Computed values

Calculations on the neutral silver vacancy (site 5 of 5) in Ag$_5$Al$_4$Cu (space group Pm, #6) (relative to the pure elements, supercell of 40 atoms) with BEEF-vdW (remark: doubtful: it includes the strain energy of another functional's geometry) yield an energy of formation of 0.54 eV.

With HSEsol, we obtain for an isolated sheet of InS$_2$SiTe (remark: doubtful: it includes the strain energy of another functional's geometry) a mixing energy relative to isostructural InSiTe$_3$ and InSiS$_3$ sheets of 13.32 meV/atom.

With PET-OMAD-S (machine-learned potential), we obtain for AgSe$_3$Ta (space group Cmcm, #63) an isotropic shear modulus μ (Hill approximation) of 23.66 GPa, an isotropic Young's modulus in the Voigt–Reuss–Hill (VRH) scheme of 64.56 GPa, a highest zone-center phonon frequency of the computed cell of 240.8 cm-1, a polycrystalline Poisson's ratio ν (Hill average) of 0.364, an aggregate compressional wave velocity V$_P$ of 3.615 km/s and a polycrystalline shear wave velocity of 1.669 km/s.

Calculations on InLa$_2$ (space group Pnma, #62) with HSE06 yield a calculated energy gap of 0.00 eV.

Calculations on C$_8$Si$_7$Sn (space group Pmm2, #25) with HSE06 yield an E$_{form}$ of -0.11 eV atom⁻¹.

With LDA, we obtain for Cu substituting for Li in Li2MgIn (space group Fm-3m) (1 in 16) a DOS within ~0.4 eV of E$_F$ of 0.271 states/eV per atom.

With r²SCAN, we obtain for the (001) surface plane of Co$_4$Ge$_6$Zr (space group I$\bar{4}$2m, #121) (thickness t = 4.3 Å) a DOS within ~0.2 eV of E$_F$ of 0.612 states/eV per atom.

Calculations on a nickel-on-iron substitution in Fe$_2$O$_5$Ti (space group C2/c, #15) (1 of 8 replaced) with optB88-vdW (remark: doubtful: it includes the strain energy of another functional's geometry) yield an energy of substitution of 1.75 eV.

Calculations on the (100) surface plane of Ge$_2$LaPdSi (space group I4mm, #107) (thickness t = 4.4 Å) with HLE17 yield a WF of 4.84 eV.

With HSE12s, we obtain for Au substituting for V (12-fold site) in V5Se4 (space group I4/m) (1 in 15) a DOS within ~0.4 eV of E$_F$ of 0.438 states/eV per atom.

Calculations on a molybdenum-on-titanium substitution in Ba$_2$FeO$_6$Ti (space group Fm$\bar{3}$m, #225) (1 of 4 replaced) with r²SCAN yield an a-axis lattice constant of 7.992 Å, a doped-site bond distance d$_{avg}$, averaged over the 6 nearest neighbours of 1.917 Å and a volume change per atom of 1.877 %.

Calculations on the (101) surface plane of La$_6$O$_2$Sn$_3$ (space group I4/mmm, #139) (thickness t = 14.3 Å) with SevenNet-0 (machine-learned potential) yield a surface energy γ of 0.62 J/m².

With N12, we obtain for a (010)-oriented film of As$_2$Co$_2$Ni$_3$ (~11 Å thick, indexed on the ordered crystal's axes, outermost Co replaced by Mn) a net spin moment of 0.46 μ_B/atom.

With PBEsol, we obtain for BiIn$_2$IrO$_8$ (space group Cmmm, #65) (remark: not the ground state; doubtful: the moment doesn't fit the electron count, so bands are partly filled on this k-mesh) a DOS within ~0.4 eV of E$_F$ of 0.283 states/eV per atom, a spin polarization near the Fermi level of 11.66 % and a largest on-site spin moment of 0.657 Bohr magnetons.

Calculations on the neutral platinum vacancy (next to 3 Ca and 6 Ge) in CaGePt (space group P31m, #157) (relative to the pure elements, supercell of 27 atoms) with PBEsol yield an energy of formation of 2.35 eV.

With PBEsol, we obtain for a (101)-oriented film of AuBi$_2$Y (approximately 8 Å in thickness, {112}-oriented in the parent tetragonal frame, phosphorus in place of the outermost bismuth) a DOS within ~0.2 eV of E$_F$ of 0.499 states/eV per atom.

With PBEsol, we obtain for Bi$_3$SbTe$_2$ (space group C2/c, #15) an a-axis lattice constant of 8.122 Å, a unit cell dimension b of 13.91 Å, a lattice constant c of 7.278 Å, a ρ of 8.698 g/cm^3, a ⟨d$_{NN}$⟩ of 3.145 Å and a β angle of the conventional unit cell of 111.2 degrees.

Calculations on a chlorine-on-oxygen substitution (next to 2 Ta) in Ba$_3$O$_9$Ta$_2$Ti (space group P$\bar{3}$m1, #164) (1 of 27 replaced) with r²SCAN yield a DOS within ~0.4 eV of E$_F$ of 0.268 states/eV per atom.

With HSE06+D3, we obtain for a sheet of SnWMoS6 (space group Cm) (2 layers) a calculated smallest valence-to-conduction band gap at the same k-point of 1.082 eV.

With HSE06, we obtain for an oxygen-on-nitrogen substitution (site 2 of 8) in Al$_3$InN$_4$ (space group Pm, #6) (1 of 16 replaced) a calculated widest gap in the density of states around E$_F$ of 1.783 eV, a calculated occupied-unoccupied gap of 0.477 eV, a net spin magnetic moment per cell of 1 Bohr magnetons and a largest on-site spin moment of 0.110 Bohr magnetons.

With SevenNet-l3i5 (machine-learned potential), we obtain for O$_5$Sc$_2$Zn$_2$ (space group P$\bar{3}$m1, #164) an isotropic shear modulus μ (Hill approximation) of 26.44 GPa, an isotropic Young's modulus in the Voigt–Reuss–Hill (VRH) scheme of 71.35 GPa, an elastic stiffness c11 of 222.0 GPa, an elastic stiffness c12 of 128.7 GPa, an elastic stiffness c13 of 21.57 GPa and an elastic stiffness c33 of 75.56 GPa.

With PBEsol, we obtain for CoNb$_5$Ni$_5$Ti (space group Imm2, #44) a DOS within ~0.4 eV of E$_F$ of 1.009 states/eV per atom.

With SevenNet-l3i5 (machine-learned potential), we obtain for As$_3$Nb$_2$P$_3$Ta$_3$V (space group C2, #5) a bulk modulus B$_0$ of 172 GPa.

Calculations on the (100) surface plane of Ca$_2$Ir$_2$Ni (space group Immm, #71) (thickness t = 4.3 Å) with r²SCAN yield a WF of 3.14 eV.

With optB88-vdW, we obtain for a neutral Te vacancy (next to 4 Ni) in AuNi5Te8 (space group I-4m2) (28-atom cell) a DOS within ~0.4 eV of E$_F$ of 0.606 states/eV per atom.

Calculations on a cadmium-on-gold substitution in AuBa$_2$ (space group P$\bar{3}$m1, #164) (1 of 9 replaced) with MACE-MPA-0 (machine-learned potential) yield an energy of substitution of 1.35 eV.

Calculations on a palladium-on-cadmium substitution in wurtz-stannite Ag$_2$CdS$_4$Si (1 of 4 replaced) with HSE06 yield a calculated widest gap in the density of states around E$_F$ of 1.181 eV and a calculated occupied-unoccupied gap of 0.879 eV. Measurements on undoped Ag2CdS4Si (Pmn21) find a band gap of 2.56 eV (powder, diffuse reflectance).

Calculations on NiC$_4$N$_2$H$_8$O$_4$ (space group C2/m, #12) with rVV10 yield a largest on-site spin moment of 1.591 Bohr magnetons.

Calculations on the (010) surface plane of BaFeO$_5$Sr$_2$ (space group Immm, #71) (thickness t = 11.7 Å) with LDA yield a DOS within ~0.2 eV of E$_F$ of 0.180 states/eV per atom, a spin polarization near the Fermi level of -49.21 % and a largest on-site spin moment of 3.553 Bohr magnetons.

With r²SCAN, we obtain for the (100) surface plane of Fe$_5$Ni$_7$ (space group C2/m, #12) (thickness t = 15.8 Å) a DOS within ~0.2 eV of E$_F$ of 0.712 states/eV per atom, a spin polarization near the Fermi level of -48.61 % and a largest on-site spin moment of 3.264 Bohr magnetons.

With PBEsol+D3(BJ), we obtain for the (100) surface plane of GeSn (space group P2$_1$, #4) (H-terminated 12.6 Å slab) (remark: doubtful: it includes the strain energy of another functional's geometry) an excess energy per unit surface area vs. the bulk and free H$_2$ molecules of 0.768 J/m².

With r2SCAN+D3(BJ), we obtain for Co substituting for In (next to 1 Ga and 3 S) in InGaSSe (space group R3m) (12.5% Co) a net spin magnetic moment per cell of 2 Bohr magnetons and a largest on-site spin moment of 2.057 Bohr magnetons.